Calculated properties

Task: estimate the r2SCAN meta-GGA result for F6Na3Tl (R3, rhombohedral) (gap: own, wavelength: 589, thickness: 500).
Answer: computed blueshift of the optical absorption onset from the electronic band gap 0.42 eV, computed E_P at the smallest direct gap 0.04 eV, spread in the absorption edge across light polarizations 0.07 eV, optical absorption coefficient α at 589 nm 0.00 per μm, photovoltaic efficiency limit for an absorber thickness of 500 nm 0.0 % and n at 589 nm 1.51

Q: What does r2SCAN meta-GGA give for ClIO4Ta2 (Amm2, orthorhombic)?
A: The heat of formation is -2.49 eV atom⁻¹.

Q: What does r2SCAN+rVV10 give for Rb2ZrS3 (Cmcm)?
A: The volume per atom is 30.4 Å³/atom.

Task: estimate the r2SCAN meta-GGA result for boron thiophosphate (BPS4) (I-4, tetragonal).
Answer: ω_max(Γ) without LO-TO splitting 664 cm-1, position of the strongest Raman peak 414 cm-1, Raman scattering efficiency of the strongest peak above 50 cm⁻¹ 920.7 10⁻⁹ per cm and steradian, combined scattering efficiency of all Raman peaks above 50 cm⁻¹ (longitudinal optical phonons omitted) 3410.0 10⁻⁹ per cm and steradian and integrated intensity of the strongest Raman peak relative to the total above 50 cm⁻¹ (LO modes excluded) 27 %

Q: What does PBEsol with the coupling to phonons give for SSbSe (R3m, rhombohedral)?
A: The γ is 6.28 mJ/(mol K²).

Q: What does r2SCAN+rVV10 give for AgAuI2 (I-42d, tetragonal)?
A: The m_h* along the heaviest direction is 0.72 mₑ, the VB1–VB2 splitting at the VBM is 0.00 eV, the smallest splitting between the lowest and next conduction bands near the conduction band minimum is 2.36 eV, the smallest energy separation to the next band among states near the valence band maximum is 0.00 eV, the maximum electron or hole effective mass over all directions is 0.72 mₑ and the DOS effective mass (electron or hole, whichever is larger) is 1.79 mₑ.

Task: estimate the vdW-DF-cx result for BiBrF2 (R3m).
Answer: volume per atom 19.3 Å³/atom

Task: estimate the HSE06 hybrid DFT result for F5K5O6Ti3 (P2_1, monoclinic).
Answer: computed E_g 3.18 eV

Task: estimate the DFT (PBEsol) result for Cd2Rh (P4/mmm, tetragonal).
Answer: resistivity of a square wire of width 8 nm at room temperature 19.5 μΩ-cm

Task: estimate the r2SCAN meta-GGA result for calcium fluosilicate (CaSiF6) (R-3, rhombohedral).
Answer: volumetric elastic modulus 12 GPa, shear modulus G 20 GPa and Young's modulus E 38 GPa

Task: estimate the r2SCAN meta-GGA result for GaIn3Sn (P2_1/m, monoclinic) (wavelength: 633, thickness: 10).
Answer: smallest eigenvalue of the plasma frequency tensor 7.28 eV, ratio of the two largest principal plasma energies (smaller/larger) 0.97, R at 633 nm 86 %, plasmonic figure of merit −ε′/ε″ at 633 nm 1.83, CIE L* 94 and a* value 1

Q: What does r2SCAN with independent particles and r2SCAN+D4's gap, at long wavelengths give for Se2Te (C2, monoclinic) (gap: own, wavelength: 589, thickness: 500)?
A: The n(0) (IPA) is 3.93 and the Δn(ω→0) in the IPA is 0.825.

Task: estimate the HSE06 hybrid DFT result for rubidium auride (RbAu) (Pm-3m, cubic).
Answer: computed smallest direct gap 1.62 eV

Task: estimate the r2SCAN meta-GGA result for Nb3Ti (Cmcm, orthorhombic).
Answer: crystal density 7.63 g/cm^3, E_hull (compound itself excluded from the hull) 33 meV/atom, E_coh per atom 5.96 eV atom⁻¹ and N(E_F) 1.41 per eV per atom

Task: estimate the Boltzmann equation in r2SCAN result for LaWN3 (Pna21) (temperature: 300).
Answer: average lattice thermal conductivity at room temperature from the Boltzmann transport equation with r2SCAN 5.11 W m⁻¹ K⁻¹, 300 K lattice thermal conductivity (LTC) in the lowest-κ direction from r2SCAN Boltzmann transport calculations 4.62 W m⁻¹ K⁻¹ and anisotropy factor κ_lat(max)/κ_lat(min) at room temperature from the BTE with the r2SCAN meta-GGA 1.28

Q: What does Boltzmann equation in r2SCAN give for BiKO3Sr (P-3, trigonal) (temperature: 300)?
A: The r2SCAN direction-averaged lattice thermal conductivity κ_L at room temperature is 1.55 W m⁻¹ K⁻¹.

Q: What does r2SCAN meta-GGA give for Li2N2Th (P-3m1, trigonal)?
A: The m*_DOS,e is 3.14 mₑ, the m*_e along the lightest axis is 0.95 mₑ, the electron effective mass in the heaviest direction is 1.00 mₑ, the energy of the next band above the CBM at the same k-point, relative to the CBM is 1.76 eV, the m*_DOS,h is 1.33 mₑ and the minimum eigenvalue of the hole effective-mass tensor is 0.84 mₑ.

Q: What does r2SCAN+rVV10 give for O6RbTe2Tl3 (P2_1, monoclinic)?
A: The heat of formation is -1.15 eV atom⁻¹.

Task: estimate the r2SCAN+rVV10 result for AsKSr (P4/nmm, tetragonal).
Answer: volume per atom 37.4 Å³/atom

Q: What does optB86b-vdW give for Na3PS4 (I-43m)?
A: The volume per atom is 20.9 Å³/atom.
When Na3PS4 (P-421c) is measured, the volume is 21.44 Å³/atom (300 K, diffraction).

Q: What does rev-vdW-DF2 give for BF7Sn2 (P31m, trigonal)?
A: The computed smallest direct gap is 3.31 eV.

Q: What does HSE06 hybrid DFT give for monoclinic strontium monoaluminate?
A: The computed smallest direct gap is 6.04 eV.
Experimentally, SrAl2O4 (P21) has a band gap of 6.5 eV.

Q: What does r2SCAN+rVV10 give for Ge2HfO6 (P-31m, trigonal)?
A: The volume per atom is 10.3 Å³/atom.

Task: estimate the r2SCAN+rVV10, averaged at 300 K result for NaNbS2 (P-6m2).
Answer: average hole effective mass 0.67 mₑ